Relaxed structures from a DFT study of Ru on Dy's site in Dy2O3 (Ia-3)

They can include metastable forms and reference structures, such as a clean host or a free molecule. Learned potentials proposed many of the starting structures, and made any amorphous part.

A periodic cell (Dy63O96Ru, charge -1), relaxed in r2SCAN:
160
Lattice="-10.5989 -10.5989 0 -10.5989 0 -10.5989 0 -10.5989 -10.5989" pbc="T T T"
O -12.08 -11.967 -20.173
O -14.847 -14.391 -19.829
O -17.265 -16.938 -19.69
Dy -13.583 -15.89 -18.555
Dy -12.856 -10.605 -18.597
Dy -15.893 -13.244 -18.204
Dy -10.586 -7.975 -18.234
O -17.266 -14.848 -17.385
O -14.519 -11.642 -17.399
O -9.217 -9.547 -17.37
O -16.938 -19.69 -17.264
O -14.848 -17.385 -17.266
O -11.631 -12.094 -17.271
O -19.69 -17.265 -16.938
O -14.395 -14.522 -16.946
O -12.082 -9.226 -16.943
Dy -13.244 -18.204 -15.893
Dy -15.891 -15.892 -15.891
Dy -18.556 -13.584 -15.89
Dy -13.244 -12.897 -15.907
Dy -10.595 -10.597 -15.902
Dy -7.944 -8.287 -15.893
O -12.095 -14.525 -14.854
O -14.4 -9.23 -14.852
O -14.391 -19.83 -14.847
O -17.385 -17.266 -14.848
O -9.101 -11.973 -14.848
O -11.642 -17.4 -14.519
O -16.946 -14.396 -14.522
O -14.854 -12.095 -14.524
O -9.55 -9.103 -14.518
O -11.641 -6.801 -14.527
O -14.522 -16.946 -14.396
O -9.229 -14.853 -14.399
O -19.83 -14.847 -14.39
O -11.97 -11.642 -14.401
O -6.67 -9.557 -14.396
Dy -15.89 -18.556 -13.583
Dy -10.602 -13.249 -13.592
Dy -12.911 -5.304 -13.253
Dy -18.203 -15.893 -13.244
Dy -12.897 -15.907 -13.244
Dy -13.592 -10.602 -13.248
Dy -8.293 -10.601 -13.246
Dy -2.963 -10.612 -13.222
Dy -10.605 -18.597 -12.856
Dy -5.303 -13.254 -12.91
Dy -15.907 -13.245 -12.896
Dy -10.597 -7.951 -12.904
O -11.967 -20.173 -12.08
O -9.226 -16.943 -12.082
O -14.525 -14.854 -12.094
O -17.271 -11.631 -12.094
O -6.679 -11.648 -12.094
O -11.969 -9.559 -12.095
O -9.224 -6.349 -12.096
O -11.642 -14.402 -11.97
O -20.173 -12.081 -11.967
O -9.559 -12.096 -11.969
O -14.848 -9.101 -11.973
O -4.254 -9.116 -11.97
O -6.344 -6.797 -11.967
O -11.65 -3.827 -11.98
O -12.093 -17.271 -11.631
O -17.4 -14.519 -11.641
O -6.8 -14.528 -11.64
O -14.401 -11.971 -11.641
O -3.827 -11.981 -11.65
O -9.101 -9.228 -11.638
O -12.094 -6.68 -11.648
Dy -7.975 -18.234 -10.586
Dy -10.597 -15.902 -10.595
Dy -13.249 -13.592 -10.601
Dy -18.597 -12.856 -10.604
Dy -7.951 -12.905 -10.597
Dy -15.902 -10.596 -10.597
Dy -10.598 -10.598 -10.597
Dy -5.296 -10.602 -10.6
Dy -13.246 -8.293 -10.6
Dy -2.6 -8.341 -10.593
Dy -7.948 -7.605 -10.596
Dy -10.601 -5.296 -10.602
Dy -5.299 -5.299 -10.598
Dy -13.222 -2.964 -10.611
O -12.096 -11.969 -9.558
O -6.796 -9.227 -9.555
O -14.396 -6.67 -9.556
O -3.797 -6.679 -9.555
O -9.104 -3.926 -9.566
O -9.103 -14.518 -9.549
O -17.37 -9.217 -9.547
O -9.547 -17.371 -9.217
O -14.853 -14.4 -9.229
O -16.943 -12.082 -9.226
O -6.349 -12.096 -9.224
O -11.638 -9.101 -9.228
O -1.023 -9.118 -9.231
O -9.555 -6.796 -9.227
O -11.973 -14.848 -9.101
O -9.228 -11.639 -9.101
O -14.518 -9.55 -9.103
O -3.926 -9.567 -9.104
O -6.672 -6.344 -9.102
O -11.971 -4.255 -9.116
O -9.231 -1.023 -9.118
Dy -10.6 -13.247 -8.293
Dy -5.29 -7.953 -8.3
Dy -15.893 -7.945 -8.287
Dy -10.593 -2.6 -8.341
Dy -18.234 -10.586 -7.975
Dy -12.905 -10.597 -7.951
Dy -8.3 -5.29 -7.953
Dy -2.993 -5.305 -7.953
Dy -8.287 -15.894 -7.944
Dy -7.605 -10.596 -7.948
Dy -10.596 -7.948 -7.605
Dy -5.308 -2.642 -7.613
O -14.528 -11.641 -6.8
O -9.227 -9.556 -6.796
O -1.367 -6.35 -6.806
O -11.967 -6.344 -6.796
O -6.675 -4.252 -6.801
O -9.557 -14.397 -6.669
O -11.648 -12.094 -6.679
O -6.343 -9.103 -6.672
O -4.252 -6.802 -6.675
O -9.556 -3.798 -6.678
O -6.797 -11.968 -6.344
O -12.096 -9.224 -6.349
O -9.102 -6.673 -6.343
O -3.812 -3.932 -6.349
O -6.806 -1.368 -6.35
Dy -13.253 -12.911 -5.304
Dy -10.602 -10.601 -5.295
Dy -5.299 -10.599 -5.298
Dy -7.953 -8.301 -5.289
Dy -2.642 -7.614 -5.307
Dy -10.598 -5.299 -5.298
Dy -5.306 -5.306 -5.306
Dy 0 -5.299 -5.298
Dy -7.953 -2.993 -5.304
Dy -5.299 0 -5.298
O -9.115 -11.971 -4.255
O -6.802 -6.675 -4.251
O -1.507 -3.933 -4.259
O -9.566 -9.104 -3.926
O -6.349 -3.812 -3.931
O -4.259 -1.508 -3.932
O -11.98 -11.65 -3.827
O -6.678 -9.556 -3.797
O -3.932 -6.349 -3.812
Dy -10.612 -13.222 -2.963
Dy -5.304 -7.953 -2.993
Dy -8.342 -10.593 -2.599
Dy -7.613 -5.307 -2.641
O -3.933 -4.26 -1.506
O -6.35 -6.806 -1.367
O -9.118 -9.231 -1.023
Dy -5.299 -5.3 0.002
Ru 0 0 0

A periodic cell (Dy63O96Ru, charge +1, atomic moments summing to 2 μB), relaxed in r2SCAN:
160
Lattice="-10.5989 -10.5989 0 -10.5989 0 -10.5989 0 -10.5989 -10.5989" pbc="T T T"
O -11.959 -11.878 -20.306
O -14.841 -14.386 -19.835
O -17.281 -16.951 -19.704
Dy -13.583 -15.887 -18.552
Dy -12.867 -10.619 -18.571
Dy -15.901 -13.246 -18.208
Dy -10.566 -7.961 -18.22
O -17.275 -14.85 -17.391
O -14.512 -11.639 -17.413
O -9.225 -9.561 -17.383
O -16.951 -19.704 -17.281
O -14.85 -17.39 -17.275
O -11.643 -12.098 -17.309
O -19.703 -17.281 -16.951
O -14.406 -14.526 -16.951
O -12.099 -9.231 -17.003
Dy -13.247 -18.208 -15.901
Dy -15.898 -15.898 -15.898
Dy -18.552 -13.583 -15.888
Dy -13.252 -12.91 -15.908
Dy -10.601 -10.6 -15.897
Dy -7.947 -8.293 -15.887
O -17.39 -17.275 -14.85
O -12.101 -14.533 -14.856
O -9.113 -11.971 -14.857
O -14.398 -9.23 -14.856
O -14.386 -19.835 -14.841
O -11.64 -17.413 -14.512
O -16.95 -14.406 -14.526
O -14.856 -12.1 -14.533
O -9.562 -9.107 -14.528
O -11.643 -6.798 -14.531
O -14.526 -16.95 -14.406
O -9.231 -14.856 -14.398
O -19.835 -14.841 -14.386
O -11.975 -11.646 -14.418
O -6.666 -9.554 -14.4
Dy -15.887 -18.552 -13.583
Dy -10.604 -13.251 -13.59
Dy -12.911 -15.907 -13.251
Dy -13.59 -10.604 -13.251
Dy -12.904 -5.31 -13.25
Dy -18.207 -15.901 -13.247
Dy -8.295 -10.599 -13.248
Dy -2.977 -10.632 -13.236
Dy -10.622 -18.572 -12.867
Dy -15.906 -13.252 -12.911
Dy -5.31 -13.25 -12.904
Dy -10.599 -7.949 -12.903
O -9.231 -17.005 -12.099
O -14.533 -14.856 -12.1
O -17.307 -11.643 -12.099
O -6.67 -11.636 -12.091
O -11.973 -9.555 -12.096
O -9.227 -6.341 -12.085
O -11.88 -20.304 -11.959
O -11.647 -14.418 -11.975
O -9.556 -12.096 -11.973
O -14.857 -9.113 -11.97
O -4.193 -9.099 -11.967
O -6.341 -6.799 -11.966
O -11.637 -3.814 -11.972
O -20.301 -11.963 -11.882
O -12.099 -17.308 -11.643
O -17.412 -14.512 -11.64
O -6.798 -14.531 -11.643
O -14.418 -11.975 -11.647
O -3.814 -11.972 -11.637
O -9.101 -9.225 -11.642
O -12.091 -6.67 -11.636
Dy -7.961 -18.22 -10.566
Dy -10.6 -15.897 -10.601
Dy -13.251 -13.59 -10.603
Dy -18.571 -12.867 -10.621
Dy -7.95 -12.903 -10.598
Dy -15.896 -10.602 -10.6
Dy -10.598 -10.598 -10.598
Dy -5.301 -10.596 -10.598
Dy -13.248 -8.294 -10.599
Dy -2.626 -8.33 -10.576
Dy -7.947 -7.607 -10.594
Dy -10.597 -5.301 -10.596
Dy -5.299 -5.299 -10.598
Dy -13.236 -2.977 -10.632
O -9.107 -14.528 -9.562
O -12.096 -11.973 -9.555
O -17.383 -9.225 -9.561
O -6.78 -9.223 -9.55
O -14.4 -6.666 -9.554
O -3.785 -6.685 -9.557
O -9.099 -3.889 -9.555
O -0.896 -9.235 -9.316
O -9.56 -17.383 -9.225
O -14.856 -14.398 -9.23
O -17.004 -12.098 -9.231
O -6.341 -12.085 -9.227
O -11.642 -9.101 -9.224
O -9.551 -6.779 -9.223
O -9.318 -0.893 -9.239
O -11.971 -14.857 -9.113
O -9.225 -11.643 -9.101
O -14.528 -9.562 -9.107
O -3.89 -9.555 -9.098
O -6.665 -6.342 -9.097
O -11.967 -4.192 -9.099
Dy -10.599 -13.248 -8.294
Dy -15.887 -7.947 -8.293
Dy -5.291 -7.946 -8.286
Dy -10.576 -2.626 -8.331
Dy -18.22 -10.566 -7.961
Dy -8.293 -15.887 -7.947
Dy -12.903 -10.599 -7.949
Dy -7.607 -10.594 -7.946
Dy -8.287 -5.29 -7.946
Dy -2.99 -5.297 -7.95
Dy -10.594 -7.946 -7.607
Dy -5.311 -2.645 -7.614
O -14.531 -11.643 -6.797
O -9.223 -9.551 -6.779
O -1.362 -6.356 -6.811
O -11.966 -6.34 -6.799
O -6.672 -4.247 -6.791
O -9.554 -14.4 -6.666
O -11.636 -12.091 -6.67
O -6.342 -9.097 -6.664
O -4.247 -6.791 -6.671
O -9.558 -3.784 -6.685
O -6.812 -1.362 -6.356
O -6.799 -11.967 -6.341
O -12.085 -9.227 -6.34
O -9.097 -6.664 -6.341
O -3.807 -3.922 -6.347
Dy -13.25 -12.904 -5.31
Dy -10.596 -10.598 -5.301
Dy -5.299 -10.598 -5.299
Dy -7.946 -8.287 -5.289
Dy -2.646 -7.614 -5.31
Dy -10.599 -5.298 -5.299
Dy -5.3 -5.3 -5.299
Dy 0.001 -5.299 -5.299
Dy -7.95 -2.99 -5.296
Dy -5.299 0.001 -5.299
O -9.099 -11.967 -4.194
O -6.792 -6.671 -4.247
O -1.494 -3.917 -4.247
O -9.555 -9.099 -3.888
O -6.347 -3.807 -3.922
O -4.246 -1.494 -3.917
O -11.972 -11.637 -3.814
O -6.685 -9.558 -3.784
O -3.923 -6.347 -3.807
Dy -10.631 -13.236 -2.977
Dy -5.297 -7.95 -2.989
Dy -8.331 -10.578 -2.626
Dy -7.614 -5.31 -2.645
O -3.917 -4.246 -1.494
O -6.356 -6.811 -1.362
O -9.239 -9.319 -0.891
Dy -5.299 -5.299 0.001
Ru 0 0 0

A periodic cell (Dy63O96Ru, charge +3, atomic moments summing to 2 μB), relaxed in r2SCAN:
160
Lattice="-10.5989 -10.5989 0 -10.5989 0 -10.5989 0 -10.5989 -10.5989" pbc="T T T"
O -11.917 -11.837 -20.411
O -14.841 -14.387 -19.838
O -17.285 -16.952 -19.707
Dy -13.584 -15.884 -18.546
Dy -12.886 -10.613 -18.539
Dy -15.906 -13.249 -18.21
Dy -10.547 -7.941 -18.201
O -17.275 -14.849 -17.39
O -14.507 -11.633 -17.416
O -9.223 -9.565 -17.386
O -16.95 -19.708 -17.289
O -14.846 -17.392 -17.277
O -11.647 -12.092 -17.342
O -14.408 -14.523 -16.951
O -12.105 -9.229 -17.028
O -19.707 -17.286 -16.95
Dy -13.249 -18.212 -15.906
Dy -15.899 -15.899 -15.898
Dy -18.546 -13.587 -15.886
Dy -13.252 -12.915 -15.907
Dy -10.595 -10.599 -15.89
Dy -7.941 -8.29 -15.878
O -12.105 -14.54 -14.855
O -9.116 -11.968 -14.86
O -14.399 -9.231 -14.858
O -14.384 -19.839 -14.842
O -17.388 -17.277 -14.847
O -11.628 -17.421 -14.502
O -16.95 -14.412 -14.523
O -14.853 -12.105 -14.538
O -9.562 -9.107 -14.532
O -11.645 -6.799 -14.533
O -14.519 -16.952 -14.409
O -9.232 -14.858 -14.4
O -19.838 -14.842 -14.384
O -11.975 -11.651 -14.429
O -6.663 -9.553 -14.398
Dy -15.884 -18.547 -13.584
Dy -10.602 -13.251 -13.59
Dy -18.21 -15.906 -13.25
Dy -2.999 -10.653 -13.259
Dy -13.589 -10.602 -13.254
Dy -12.905 -5.319 -13.259
Dy -12.915 -15.905 -13.249
Dy -8.293 -10.599 -13.247
Dy -10.627 -18.549 -12.881
Dy -15.902 -13.255 -12.919
Dy -5.32 -13.26 -12.905
Dy -10.598 -7.951 -12.904
O -9.232 -17.042 -12.107
O -14.535 -14.857 -12.104
O -17.331 -11.651 -12.099
O -6.662 -11.634 -12.088
O -11.973 -9.555 -12.098
O -9.229 -6.337 -12.08
O -11.649 -14.426 -11.976
O -9.554 -12.099 -11.973
O -14.861 -9.117 -11.969
O -4.16 -9.094 -11.967
O -6.338 -6.801 -11.965
O -11.634 -3.814 -11.975
O -11.846 -20.404 -11.906
O -20.382 -11.922 -11.851
O -12.096 -17.338 -11.65
O -17.416 -14.508 -11.634
O -6.801 -14.534 -11.645
O -14.426 -11.977 -11.65
O -3.807 -11.973 -11.629
O -9.099 -9.225 -11.642
O -12.09 -6.665 -11.633
Dy -13.258 -3.005 -10.654
Dy -10.603 -15.891 -10.595
Dy -13.252 -13.59 -10.601
Dy -18.543 -12.887 -10.629
Dy -7.951 -12.904 -10.596
Dy -15.89 -10.6 -10.605
Dy -10.599 -10.599 -10.597
Dy -5.307 -10.597 -10.592
Dy -13.246 -8.294 -10.601
Dy -2.655 -8.311 -10.569
Dy -7.946 -7.608 -10.596
Dy -10.594 -5.306 -10.603
Dy -5.299 -5.3 -10.598
Dy -7.94 -18.192 -10.544
O -9.108 -14.532 -9.564
O -12.099 -11.972 -9.555
O -17.391 -9.224 -9.569
O -14.397 -6.664 -9.552
O -3.782 -6.69 -9.562
O -6.772 -9.221 -9.547
O -9.102 -3.86 -9.548
O -0.815 -9.276 -9.346
O -9.351 -0.793 -9.291
O -9.564 -17.383 -9.222
O -14.86 -14.397 -9.232
O -17.037 -12.103 -9.23
O -6.337 -12.08 -9.228
O -11.644 -9.098 -9.223
O -9.549 -6.771 -9.221
O -11.969 -14.861 -9.117
O -9.224 -11.643 -9.098
O -14.536 -9.564 -9.109
O -3.866 -9.547 -9.099
O -6.662 -6.341 -9.093
O -11.966 -4.156 -9.09
Dy -10.6 -13.247 -8.293
Dy -15.878 -7.938 -8.292
Dy -5.295 -7.943 -8.278
Dy -10.571 -2.649 -8.317
Dy -12.906 -10.599 -7.95
Dy -8.293 -15.879 -7.938
Dy -7.608 -10.595 -7.943
Dy -18.199 -10.545 -7.938
Dy -8.283 -5.292 -7.947
Dy -2.987 -5.291 -7.947
Dy -10.596 -7.946 -7.607
Dy -5.314 -2.65 -7.613
O -14.536 -11.644 -6.798
O -9.223 -9.546 -6.769
O -1.36 -6.356 -6.812
O -11.966 -6.339 -6.797
O -6.679 -4.245 -6.788
O -9.553 -14.399 -6.664
O -11.636 -12.09 -6.666
O -6.344 -9.092 -6.659
O -4.247 -6.786 -6.674
O -9.569 -3.776 -6.695
O -3.81 -3.92 -6.351
O -6.814 -1.359 -6.355
O -6.798 -11.967 -6.339
O -12.082 -9.229 -6.337
O -9.092 -6.658 -6.341
Dy -13.257 -12.907 -5.319
Dy -10.603 -10.598 -5.308
Dy -5.299 -10.599 -5.298
Dy -7.945 -8.282 -5.29
Dy -2.651 -7.611 -5.311
Dy -10.599 -5.299 -5.298
Dy -5.299 -5.299 -5.299
Dy 0 -5.299 -5.298
Dy -7.949 -2.986 -5.291
Dy -5.3 0 -5.298
O -9.092 -11.968 -4.169
O -6.789 -6.674 -4.246
O -1.491 -3.912 -4.247
O -9.55 -9.105 -3.855
O -6.351 -3.806 -3.92
O -4.247 -1.49 -3.908
O -11.975 -11.632 -3.812
O -6.691 -9.564 -3.78
O -3.923 -6.348 -3.807
Dy -10.651 -13.256 -2.996
Dy -5.292 -7.948 -2.987
Dy -8.311 -10.585 -2.658
Dy -7.614 -5.314 -2.651
O -3.913 -4.246 -1.49
O -6.356 -6.81 -1.359
O -9.28 -9.36 -0.786
Dy -5.299 -5.299 0.001
Ru 0 0 0

A periodic cell (Dy63O96Ru, charge -3, atomic moments summing to 2 μB), relaxed in r2SCAN:
160
Lattice="-10.5989 -10.5989 0 -10.5989 0 -10.5989 0 -10.5989 -10.5989" pbc="T T T"
Ru -20.601 -20.572 -20.596
O -12.324 -12.136 -19.932
O -14.877 -14.426 -19.822
O -17.262 -16.931 -19.66
Dy -12.895 -10.587 -18.572
Dy -13.587 -15.894 -18.549
Dy -10.485 -8.048 -18.283
Dy -15.866 -13.235 -18.201
O -17.239 -14.828 -17.371
O -14.517 -11.627 -17.368
O -16.932 -19.659 -17.262
O -14.829 -17.371 -17.24
O -11.606 -12.091 -17.205
O -9.166 -9.573 -17.236
O -19.66 -17.261 -16.931
O -14.378 -14.51 -16.933
O -12.041 -9.228 -16.909
Dy -13.235 -18.2 -15.866
Dy -15.879 -15.879 -15.88
Dy -10.593 -15.889 -15.892
Dy -18.548 -13.587 -15.896
Dy -13.227 -12.885 -15.89
Dy -15.89 -10.592 -15.891
Dy -10.583 -10.589 -15.875
Dy -7.938 -8.279 -15.872
O -14.427 -19.822 -14.878
O -14.393 -9.226 -14.86
O -17.37 -17.239 -14.83
O -12.086 -14.513 -14.844
O -9.083 -11.977 -14.813
O -11.626 -17.368 -14.517
O -16.933 -14.378 -14.511
O -14.843 -12.085 -14.514
O -9.534 -9.094 -14.471
O -11.639 -6.808 -14.53
O -14.509 -16.933 -14.379
O -19.822 -14.877 -14.427
O -9.227 -14.859 -14.393
O -11.962 -11.645 -14.363
O -6.669 -9.55 -14.391
Dy -15.895 -18.548 -13.588
Dy -10.587 -13.245 -13.58
Dy -2.998 -10.59 -13.259
Dy -12.919 -5.306 -13.264
Dy -18.201 -15.865 -13.236
Dy -12.884 -15.89 -13.228
Dy -13.58 -10.587 -13.246
Dy -8.282 -10.595 -13.233
Dy -10.586 -18.575 -12.893
Dy -5.308 -13.263 -12.919
Dy -15.889 -13.228 -12.886
Dy -10.591 -7.941 -12.9
O -12.137 -19.932 -12.323
O -14.513 -14.844 -12.086
O -19.931 -12.323 -12.14
O -6.673 -11.656 -12.094
O -17.203 -11.607 -12.094
O -11.954 -9.549 -12.088
O -9.212 -6.347 -12.102
O -9.229 -16.911 -12.04
O -11.645 -14.362 -11.962
O -9.55 -12.086 -11.954
O -14.813 -9.083 -11.979
O -4.339 -9.131 -11.974
O -6.343 -6.782 -11.969
O -11.667 -3.817 -11.994
O -3.818 -11.993 -11.668
O -12.094 -6.672 -11.658
O -12.093 -17.204 -11.606
O -17.367 -14.517 -11.628
O -6.809 -14.529 -11.639
O -14.362 -11.962 -11.645
O -9.095 -9.222 -11.623
Dy -2.625 -8.306 -10.655
Dy -15.89 -15.89 -10.594
Dy -10.59 -15.874 -10.582
Dy -13.246 -13.579 -10.588
Dy -18.574 -12.893 -10.589
Dy -7.942 -12.899 -10.591
Dy -15.875 -10.582 -10.591
Dy -10.59 -10.589 -10.59
Dy -5.283 -10.615 -10.598
Dy -13.233 -8.281 -10.596
Dy -7.941 -7.599 -10.595
Dy -10.598 -5.282 -10.616
Dy -13.259 -2.997 -10.591
Dy -8.054 -18.285 -10.483
O -12.087 -11.953 -9.551
O -17.236 -9.166 -9.574
O -6.804 -9.231 -9.557
O -14.39 -6.668 -9.551
O -3.816 -6.671 -9.569
O -9.108 -3.956 -9.568
O -9.095 -14.47 -9.534
O -9.575 -17.231 -9.163
O -14.86 -14.392 -9.227
O -6.348 -12.101 -9.213
O -16.91 -12.04 -9.23
O -11.623 -9.093 -9.223
O -1.192 -8.993 -9.181
O -9.556 -6.803 -9.232
O -11.978 -14.812 -9.084
O -9.223 -11.622 -9.095
O -3.959 -9.567 -9.108
O -14.472 -9.534 -9.095
O -6.676 -6.341 -9.102
O -11.974 -4.337 -9.133
O -9.184 -1.184 -9.002
Dy -10.596 -13.232 -8.282
Dy -5.291 -7.954 -8.309
Dy -15.872 -7.937 -8.28
Dy -10.654 -2.62 -8.309
Dy -18.285 -10.485 -8.052
Dy -8.309 -5.289 -7.955
Dy -2.982 -5.317 -7.957
Dy -8.28 -15.871 -7.938
Dy -12.9 -10.59 -7.943
Dy -7.6 -10.594 -7.941
Dy -10.594 -7.94 -7.6
Dy -5.331 -2.619 -7.62
O -14.53 -11.638 -6.809
O -9.232 -9.555 -6.805
O -11.968 -6.342 -6.783
O -1.367 -6.346 -6.811
O -6.683 -4.253 -6.807
O -9.551 -14.389 -6.669
O -11.658 -12.093 -6.674
O -6.342 -9.101 -6.677
O -4.254 -6.806 -6.683
O -9.568 -3.814 -6.672
O -3.823 -3.936 -6.358
O -6.782 -11.968 -6.343
O -12.102 -9.212 -6.349
O -9.102 -6.675 -6.343
O -6.812 -1.366 -6.349
Dy -10.602 -15.924 -5.331
Dy -13.264 -12.918 -5.308
Dy -10.616 -10.597 -5.284
Dy -7.954 -8.308 -5.291
Dy -2.62 -7.617 -5.33
Dy -5.312 -5.311 -5.312
Dy -7.957 -2.981 -5.318
Dy -5.331 -0.002 -5.327
O -9.133 -11.974 -4.342
O -6.808 -6.682 -4.254
O -1.522 -3.962 -4.289
O -9.567 -9.108 -3.959
O -4.29 -1.521 -3.963
O -6.358 -3.822 -3.937
O -11.994 -11.666 -3.819
O -6.67 -9.567 -3.818
O -3.937 -6.357 -3.823
Dy -10.591 -13.257 -2.999
Dy -5.318 -7.956 -2.982
Dy -8.304 -10.657 -2.628
Dy -7.619 -5.33 -2.619
O -3.963 -4.288 -1.522
O -6.347 -6.81 -1.367
O -8.986 -9.188 -1.192
Dy -5.327 -5.33 -0.003

A periodic cell (Dy63O96Ru, charge -2, atomic moments summing to 2.9 μB), relaxed in r2SCAN:
160
Lattice="-10.5989 -10.5989 0 -10.5989 0 -10.5989 0 -10.5989 -10.5989" pbc="T T T"
Ru -20.724 -20.648 -20.688
O -12.305 -12.114 -19.943
O -14.874 -14.424 -19.824
O -17.266 -16.941 -19.677
Dy -13.589 -15.896 -18.551
Dy -12.911 -10.595 -18.563
Dy -15.875 -13.241 -18.204
Dy -10.536 -8.003 -18.223
O -17.251 -14.843 -17.385
O -14.521 -11.631 -17.373
O -16.933 -19.681 -17.256
O -14.843 -17.382 -17.252
O -9.185 -9.564 -17.288
O -11.607 -12.088 -17.217
O -19.679 -17.269 -16.934
O -14.384 -14.515 -16.937
O -12.054 -9.222 -16.918
Dy -13.24 -18.203 -15.877
Dy -15.884 -15.884 -15.886
Dy -10.6 -15.886 -15.903
Dy -18.551 -13.59 -15.9
Dy -13.231 -12.889 -15.894
Dy -15.898 -10.597 -15.891
Dy -10.589 -10.593 -15.877
Dy -7.94 -8.284 -15.872
O -14.417 -19.825 -14.867
O -14.399 -9.227 -14.854
O -17.38 -17.249 -14.84
O -12.088 -14.512 -14.848
O -9.087 -11.974 -14.826
O -11.632 -17.369 -14.527
O -16.937 -14.384 -14.519
O -14.844 -12.089 -14.517
O -9.538 -9.094 -14.487
O -11.644 -6.806 -14.527
O -14.515 -16.936 -14.387
O -19.825 -14.871 -14.421
O -9.227 -14.857 -14.4
O -11.965 -11.641 -14.371
O -6.67 -9.552 -14.392
Dy -15.896 -18.548 -13.588
Dy -10.591 -13.246 -13.582
Dy -12.919 -5.303 -13.255
Dy -18.203 -15.874 -13.241
Dy -12.89 -15.889 -13.237
Dy -13.587 -10.592 -13.243
Dy -8.285 -10.597 -13.233
Dy -2.982 -10.592 -13.247
Dy -10.594 -18.569 -12.913
Dy -5.304 -13.259 -12.915
Dy -15.89 -13.234 -12.894
Dy -10.596 -7.943 -12.899
O -12.105 -19.956 -12.278
O -9.228 -16.915 -12.056
O -14.515 -14.845 -12.09
O -19.959 -12.28 -12.112
O -6.676 -11.656 -12.093
O -17.215 -11.613 -12.095
O -11.963 -9.551 -12.088
O -9.217 -6.346 -12.102
O -11.641 -14.374 -11.963
O -9.553 -12.089 -11.959
O -14.835 -9.09 -11.972
O -4.326 -9.125 -11.974
O -6.344 -6.785 -11.971
O -11.665 -3.814 -11.987
O -3.816 -11.988 -11.662
O -12.097 -6.673 -11.651
O -12.097 -17.213 -11.619
O -17.371 -14.522 -11.637
O -6.807 -14.531 -11.641
O -14.378 -11.963 -11.637
O -9.1 -9.223 -11.627
Dy -2.641 -8.299 -10.66
Dy -15.892 -15.894 -10.597
Dy -10.596 -15.888 -10.588
Dy -13.246 -13.584 -10.591
Dy -18.563 -12.901 -10.608
Dy -7.946 -12.905 -10.592
Dy -15.891 -10.59 -10.59
Dy -10.595 -10.593 -10.591
Dy -5.288 -10.613 -10.598
Dy -13.242 -8.285 -10.596
Dy -7.944 -7.6 -10.597
Dy -10.599 -5.283 -10.612
Dy -13.255 -2.988 -10.588
Dy -8.006 -18.246 -10.544
O -12.091 -11.961 -9.552
O -6.803 -9.23 -9.556
O -14.4 -6.673 -9.551
O -3.813 -6.669 -9.565
O -9.111 -3.935 -9.564
O -9.097 -14.497 -9.539
O -17.327 -9.205 -9.546
O -9.565 -17.312 -9.19
O -14.855 -14.399 -9.225
O -16.918 -12.061 -9.217
O -6.348 -12.103 -9.217
O -11.635 -9.097 -9.225
O -1.149 -9.004 -9.207
O -9.557 -6.797 -9.232
O -11.976 -14.83 -9.088
O -9.225 -11.634 -9.097
O -3.948 -9.558 -9.111
O -14.501 -9.539 -9.095
O -6.676 -6.338 -9.104
O -11.968 -4.318 -9.12
O -9.185 -1.106 -9.063
Dy -10.598 -13.241 -8.285
Dy -5.295 -7.953 -8.306
Dy -15.886 -7.942 -8.281
Dy -10.644 -2.611 -8.323
Dy -18.227 -10.552 -7.968
Dy -8.309 -5.285 -7.957
Dy -2.985 -5.316 -7.956
Dy -8.286 -15.886 -7.943
Dy -12.907 -10.594 -7.946
Dy -7.602 -10.597 -7.945
Dy -10.598 -7.942 -7.605
Dy -5.313 -2.639 -7.613
O -14.531 -11.643 -6.802
O -9.232 -9.553 -6.81
O -1.363 -6.357 -6.808
O -11.973 -6.344 -6.788
O -6.682 -4.253 -6.802
O -9.554 -14.401 -6.672
O -11.658 -12.097 -6.678
O -6.343 -9.104 -6.676
O -4.254 -6.805 -6.679
O -9.567 -3.8 -6.679
O -12.106 -9.217 -6.352
O -3.816 -3.939 -6.354
O -6.785 -11.973 -6.346
O -9.105 -6.669 -6.346
O -6.807 -1.366 -6.347
Dy -13.257 -12.918 -5.303
Dy -10.613 -10.6 -5.295
Dy -7.957 -8.304 -5.297
Dy -2.636 -7.615 -5.313
Dy -5.31 -5.31 -5.306
Dy -0.005 -5.311 -5.312
Dy -7.959 -2.989 -5.31
Dy -5.308 -0.004 -5.302
O -9.129 -11.976 -4.333
O -6.807 -6.681 -4.253
O -1.519 -3.956 -4.28
O -9.569 -9.109 -3.962
O -4.279 -1.519 -3.952
O -6.356 -3.818 -3.935
O -11.987 -11.661 -3.818
O -6.674 -9.565 -3.817
O -3.939 -6.356 -3.815
Dy -10.591 -13.248 -2.987
Dy -5.319 -7.958 -2.985
Dy -8.311 -10.649 -2.639
Dy -7.618 -5.318 -2.632
O -3.958 -4.282 -1.516
O -6.356 -6.811 -1.363
O -8.995 -9.181 -1.179
Dy -5.316 -5.317 -0.003
